Simulation summary

crystal	space group	case	expt.	theory	calculated lowest direct band-gap energy E_dir [eV]
trigonal ZnBeSe₂	P3m1, #156	+4.5% shear strain between [0001] and [11-20]	-	GW (G0W0 from PBE)	3.273
tetragonal Nb₂O₅	I4/mmm, #139	-	Nb2O5 (orthorhombic, Pbam): band gap = 3.5 eV	DFT-PBEsol	0.980
Sn3S5Se	P3m1	-	-	r2SCAN+D3(BJ)	1.656
rhombohedral GaInO₃	R3̄, #148	-	GaInO3 (β-Ga2O3 type, C2/m): band gap = 3.3 eV (approximate)	HSE06@PBE	3.474
rhombohedral HfLi₈O₆	R3̄, #148	-	-	mBJ	7.410
trigonal MoSSe	P3m1, #156	-	-	HSE06@PBE	1.725
trigonal AlGaN₂	P3m1, #156	-0.75% uniaxial strain along [0001]	-	HSE06@PBE	4.039
rhombohedral Sn₂ZnMgO₆	R3, #146	-2.4% biaxial strain in the (0001) plane	-	HSE06@PBE	4.073
trigonal InCu₂ScO₄	P3̄m1, #164	+1.5% biaxial strain in the (0001) plane	-	optB88-vdW	1.125
rhombohedral GaScY₆N₈	R3̄m, #166	-	-	DFT-PBEsol	0.754
NbNaCl₆	-	free-standing 2D crystal	-	HSE06@PBE	3.993
emplectite (BiCuS₂)	-	-	band gap = 1.65 eV	DFT-HSE06	1.567
cubic SnO₂	Fd3̄m, #227	-	SnO2 (P42/mnm): band gap = 3.6 eV (n-type)	r2SCANh	3.397
monoclinic Ge₄SSe₂Te	Pm, #6	-2% uniaxial strain along [010]	-	PBE0@PBE	1.901
cubic GeSn₅N₈	F4̄3m, #216	-3% uniaxial strain along [001]	-	HSE06@PBE	1.492
CdZn3S4	P3m1	+3% biaxial strain in the (0001) plane	Cd0.25Zn0.75S (alloy, P63mc): band gap = 3.2 eV (film, optical absorption)	mBJ	3.033
cubic PbTlI₃	Pm3̄m, #221	-	PbTlI3 (Cmcm): band gap = 2.25 eV (single crystal)	GW (G0W0 from PBE)	2.081
tetragonal SnHfSr₂O₆	P4/m, #83	at 12 GPa	-	HSE06@PBE	6.442
orthorhombic VTaO₅	Pnma, #62	-3.6% biaxial strain in the (001) plane, other dimensions held	-	DFT-r2SCAN	2.523
Ge3Sn3N8	P-6	-	-	HSE06@PBE	1.982
H	Cmmm	-	H2 (solid, P63/mmc): band gap = 15.0 eV (solid molecular hydrogen)	PBE0	11.17
cubic TiO₂	Fd3̄m, #227	+3% biaxial strain in the (001) plane	unstrained TiO2 (anatase, I41/amd): smallest direct gap = 3.98 eV (experiment quoted from earlier work)	PBE0	5.236
monoclinic ZnSn₃O₄	C2/m, #12	-	-	rev-vdW-DF2	1.014
TiSiN2O	Cc	+2.4% biaxial strain in the (010) plane, other dimensions held	-	B3LYP	3.877